Simulation summary

PBE gives cubic SnS2 (stannic sulfide) [#227] an enthalpy of formation of -0.37 eV per atom. As measured, SnS2 (P-3m1) has a formation enthalpy of -154 kJ/mol, or -0.532 eV/atom (298 K).
PET-OMat-S (machine-learned potential) gives orthorhombic AlIn4P5 [#44] (remark: without LO-TO splitting) a maximum zone-center phonon frequency (no LO-TO splitting) of 403 1/cm.
rigid-ion Morse (force field) gives cubic Ti2CaBaO6 [#225] (ε_biax = +3% in the (110) plane) an atomic volume of 12.7 Å3/atom.
PET-OMAD-S (machine-learned potential) gives rhombohedral GaY2Sc3N6 [#146] an enthalpy of formation of -1.56 eV per atom.
PBEsol gives hexagonal MnTe (manganese monotelluride) [#194] (under uniaxial strain of -1% in the [11-20] direction) (remark: not the ground state; doubtful) a unit cell dimension c of 5.690 Å, an average nearest-neighbor distance of 2.760 Å, a shortest Te nearest-neighbour distance of 2.760 Å and a longest Te bond length in the first coordination shell of 2.772 Å. As measured, unstrained MnTe (P63/mmc) has a = 4.116, c = 6.661 Å (polycrystal, 4 K, neutron powder diffraction).
PBE+D3(BJ) gives trigonal Ga3InTe2Se2 [#156] (P = 1 GPa) a ΔV/V0 of -3.208 %.
Stillinger-Weber (force field) gives trigonal HgCdS2 [#156] (remark: without LO-TO splitting) a maximum zone-center phonon frequency (no LO-TO splitting) of 370 1/cm.
PBE gives tetragonal SnSi7 [#115] a VRH shear modulus G of 53.98 GPa, a VRH Young's modulus of 132.0 GPa, a single-crystal elastic constant C11 of 159.9 GPa, a single-crystal elastic constant C12 of 26.52 GPa and a single-crystal elastic constant C13 of 51.57 GPa.
r2SCAN predicts that orthorhombic Zr2SrBaO6 [#63] has a me* of 0.60 mₑ.
HSE06@PBE gives CdZnSe2 [P3m1] a calculated Eg (direct) of 1.621 eV. In the lab, CdZnSe2 (alloy, F-43m) shows a band gap of 2.1 eV (experimental value quoted from Adachi's 2009 compilation).
PET-MAD-S 1.6 (machine-learned potential) predicts that Ga5InSb6 [P3m1] has an atomic volume of 29.9 Å3/atom.
PBE predicts that Ca3Pb [Pm-3m] (+1.6% uniaxial strain along [001]) (remark: doubtful) has an average DOS within approximately ±0.2 eV of the Fermi level of 0.307 states/eV per atom.
HSE06 gives tetragonal TiO2 (titanium(IV) oxide) [#137] (P = 8 GPa) a calculated energy gap of 3.95 eV. As measured, TiO2 (phase not stated) at ambient pressure has a band gap of 3.0 eV (298 K).
PBE gives orthorhombic W2Nb [#69] (ε_biax = +2.4% in the (001) plane) an average DOS within approximately ±0.2 eV of the Fermi level of 0.480 states/eV per atom, a mean Fermi velocity ⟨vF⟩ of 7.299 10⁵ m/s, an energy relative to the unstrained structure of 21.61 meV per atom and an average in-plane normal stress (+ tensile, − compressive) of 8.360 GPa.
rVV10 gives ZrMo3Te8 [Pm] (+1.2% uniaxial strain along [001]) a calculated energy gap of 0.00 eV.
SevenNet-0 (machine-learned potential) predicts that tetragonal YTaO4 (yttrium orthotantalate) [#115] (remark: without LO-TO splitting) has a maximum zone-center phonon frequency (no LO-TO splitting) of 673 1/cm. Experimentally, YTaO4 (C2/c) has a highest zone-centre phonon of 825 cm⁻¹ (powder, Raman at room temperature).